Q: What does PBEsol give for BaCaMg4As4 (space group P2/m) (-0.8% equibiaxial strain in (001)) (remark: doubtful)?
A: The mean electronic relative permittivity is 9.399 and the long-wavelength refractive index (mean over directions) is 3.066.

Task: estimate the PBEsol result for In2MnFeO6 (space group P-6m2) (+1.5% equibiaxial strain in (0001)).
Answer: lattice constant a 3.400 Å, lattice constant c 11.84 Å, density 6.115 g/cm³, mean distance to the nearest neighbour 1.996 Å, shortest distance from Mn to its first shell of neighbours 1.891 Å and longest distance from Mn to its first shell of neighbours 1.963 Å

Q: What does r2SCAN give for Ga2AlSb3 (space group Imm2) (remark: without LO-TO splitting)?
A: The highest zone-center phonon frequency is 318 cm⁻¹.

Q: What does LDA give for CsScF4 (space group I-4m2)?
A: The volume is 18.2 Å³ per atom.

Task: estimate the PBE+D3(BJ) result for Sb2S3 (space group C2/m) (-1.5% equibiaxial strain in (001)) (remark: doubtful).
Answer: static dielectric constant 42.4
Measurements on unstrained Sb2S3 (Pnma) find a static permittivity of 15 (in the basal plane).

Q: What does MACE-MPA-0 (machine-learned potential) give for RuNi2Co3 (space group P3m1) (remark: without LO-TO splitting)?
A: The highest zone-center phonon frequency is 256 cm⁻¹.

Task: estimate the PBEsol result for Ta7WC6Si2 (space group Cm).
Answer: density of states within about 0.4 eV of the Fermi level 0.380 states/eV per atom

Q: What does PET-OMAD-S (machine-learned potential) give for CsSnClIBr (space group P4/mmm) (-2.4% uniaxial strain parallel to [100])?
A: The energy relative to the unstrained cell is 3.602 meV/atom and the uniaxial stress, positive in tension is -1.280 GPa.

Q: What does PET-MAD-S 1.6 (machine-learned potential) give for TlI (space group F-43m) (remark: doubtful: it includes the strain energy of another functional's geometry)?
A: The formation energy is -0.73 eV per atom.
In experiments on TlI (Cmcm), the formation enthalpy is -123.8 kJ/mol (298 K).

Task: estimate the SevenNet-l3i5 (machine-learned potential) result for TiNbAs2Cl2 (space group P2/m).
Answer: elastic Debye temperature 187.8 K

Task: estimate the MACE-MPA-0+D3(BJ) (machine-learned potential) result for Sc5GaN6 (space group P4/mmm) (+2% biaxial strain parallel to (001), zero out-of-plane strain).
Answer: energy relative to the unstrained cell 12.37 meV/atom and mean in-plane stress, positive in tension 8.464 GPa

Task: estimate the PBEsol result for L12 TiPd3 (remark: doubtful).
Answer: density of states within about 0.2 eV of the Fermi level 0.315 states/eV per atom

Q: What does PBEsol give for CaF2-type NiSi2 (+3% biaxial strain parallel to (110), zero out-of-plane strain)?
A: The density of states within about 0.2 eV of the Fermi level is 0.317 states/eV per atom, the mean Fermi velocity is 6.744 10⁵ m/s and the mean in-plane stress, positive in tension is 9.123 GPa.

Task: estimate the PBE result for cubic NaTaO3 (space group Pm-3m) (-1.5% uniaxial strain along [001]).
Answer: volume 12.5 Å³ per atom
Experimentally, unstrained NaTaO3 (Pm-3m) has a volume of 12.15 Å³/atom (diffraction).

Task: estimate the r2SCAN result for HfWO5 (space group Pmc2_1) (remark: doubtful: it includes the strain energy of another functional's geometry).
Answer: formation energy -2.82 eV per atom

Q: What does r2SCAN give for RbWAs2F (space group P4/mmm)?
A: The density of states within about 0.2 eV of the Fermi level is 0.554 states/eV per atom.

Q: What does r2SCAN give for TaNbO5 (space group P2/m) ([001], [010] shear strain component = +2.25%)?
A: The mean distance to the nearest neighbour is 1.933 Å, the shortest distance from Nb to its first shell of neighbours is 1.859 Å and the longest distance from Nb to its first shell of neighbours is 2.094 Å.

Q: What does PBE give for L12 HfIr3?
A: The volume is 15.6 Å³ per atom.
Measurements on it find a volume of 15.23 Å³/atom (diffraction).

Q: What does PBE+D3 give for AgZn2GaO4 (space group P2/m) (at 4 GPa)?
A: The mean electron effective mass is 0.35 electron masses.

Q: What does PBEsol give for Co2Ni2GeSi3 (space group Pm)?
A: The lattice constant a is 5.217 Å, the lattice constant b is 3.158 Å, the lattice constant c is 5.787 Å, the density is 6.829 g/cm³, the mean distance to the nearest neighbour is 2.270 Å and the β of the conventional cell is 90.03 °.

Task: estimate the PBE result for In2O3 (space group P6/mmm).
Answer: theoretical band gap 0.21 eV
When In2O3 (Ia-3) is measured, the band gap is 2.8 eV (indirect).

Task: estimate the r2SCAN result for Cd7Sb (space group P4/mmm) (on the lattice of Cd7Ge) (remark: doubtful).
Answer: density of states within about 0.2 eV of the Fermi level 0.387 states/eV per atom

Q: What does PBEsol give for LiAlCo4Se8 (space group F-43m)?
A: The volume is 18.2 Å³ per atom.

Task: estimate the Stillinger-Weber (force field) result for CdZn4S4Se (space group R3m) (+1.5% biaxial strain in the (0001) plane, other dimensions held).
Answer: energy relative to the unstrained cell 5.548 meV/atom and mean in-plane stress, positive in tension 2.724 GPa